Calculated properties

Cl6 In2 Rb1 Y1 (R3, no. 146) by SevenNet-l3i5 (machine-learned potential) → V/N 37 A^3/atom
Ag3 Pt1 Sc4 (P4/mmm, no. 123) by r²SCAN → V/N 19 A^3/atom
As1 La4 P1 Te2 (Pmm2, no. 25), -1% biaxial strain in the (001) plane by PET-MAD-S 1.6 (machine-learned potential) → V/N 31 A^3/atom
C1 Co1 Fe2 Sc1 (P4/mmm, no. 123) by SevenNet-l3i5 (machine-learned potential) → V/N 11 A^3/atom
Pd5 V1 (Cmmm, no. 65) by MEAM (force field) → V/N 15 A^3/atom
CoB (cobalt monoboride) (P6̄m2, no. 187) by LDA → V/N 8 A^3/atom [lab value: CoB (Pnma): volume 7.86 Å³/atom (diffraction)]
Cs1 In1 Se1 (P4/nmm, no. 129) by LDA → V/N 34 A^3/atom
Ge2 Ni7 V1 (I4/mmm, no. 139), at 2 GPa by AM05 → V/N 12 A^3/atom
Fe1 Mo1 P2 Sr1 (I4̄m2, no. 119) by LDA (remark: doubtful: it relaxed to a cell whose proportions differ from the given one's by over 8%) → V/N 17 A^3/atom
NbAg2 (Immm) by HISS → V/N 17 A^3/atom
C5H5BO4 (P21/c), +2.4% biaxial strain in the (001) plane by HSE06+D3(BJ) → V/N 10 A^3/atom [lab value: unstrained C5H5BO4 (P21/c): volume 10.04 Å³/atom (100 K, diffraction)]
ordered Hf₀.₅Zr₀.₅O₂ (P2₁/c, no. 14) by LDA → V/N 12 A^3/atom
Na3CrH6 (C2/m), -1.5% biaxial strain in the (001) plane by r²SCAN → V/N 11 A^3/atom
ordered In₀.₈Ga₀.₂P₀.₂Sb₀.₈ (Imm2, no. 44) by SevenNet-0 (machine-learned potential) → V/N 33 A^3/atom
ordered Ga₀.₅Al₀.₅Se₀.₈₇₅S₀.₁₂₅ (P3m1, no. 156) by r2SCAN+D3(BJ) → V/N 24 A^3/atom
ScGeSbSe4 (R3m) by r2SCAN+rVV10 → V/N 25 A^3/atom
In2CuAu3Sn3 (P3m1) by PET-OMat-S (machine-learned potential) → V/N 24 A^3/atom
F4 Mn1 Zn1 (Pnc2, no. 30) by r2SCAN50 (remark: not the ground state) → V/N 12 A^3/atom
Cu1 Hf6 Te2 (P6̄2m, no. 189) by SG4 → V/N 20 A^3/atom
Sc3HfAg4 (P4/mmm) by r²SCAN → V/N 20 A^3/atom
MnCo6 (C2/m) by GGA-PBEsol (remark: doubtful) → V/N 10 A^3/atom
Cd2Hg2ZnSe5 (I-4m2), -1% uniaxial strain along [001] by Stillinger-Weber (force field) → V/N 27 A^3/atom
CuPt-ordered In2AsSb (R3m) by rMS-RPBEl → V/N 32 A^3/atom
Au4 Sn1 Sr1 (F4̄3m, no. 216) by B3LYP → V/N 23 A^3/atom
C₃H₆NSb (C2/c, no. 15), at 4 GPa by HSE06+D3(BJ) → V/N 9 A^3/atom [lab value: C3H6NSb (C2/c) at ambient pressure: volume 12.48 Å³/atom (173 K, diffraction)]
Bi1 Cd4 Na4 P2 Sb1 (Pm, no. 6) by PET-MAD-S 1.6 (machine-learned potential) → V/N 25 A^3/atom
La1 Sn1 Zr2 (Cmcm, no. 63) by GAM → V/N 28 A^3/atom
C8 Si5 Ti3 (P3m1, no. 156) by GGA-PBEsol → V/N 11 A^3/atom
Ca2Ge4Se3S3 (P2/m) by HSE → V/N 23 A^3/atom
HfSnO4 (Pmn21), +1% uniaxial strain along [001] by GGA-PBEsol → V/N 12 A^3/atom
Pt2 S2 Se1 Sn1 (C2/m, no. 12) by PET-OMat-S (machine-learned potential) → V/N 21 A^3/atom
Rh1 Ti2 V3 (R3̄m, no. 166) by OFR2 → V/N 15 A^3/atom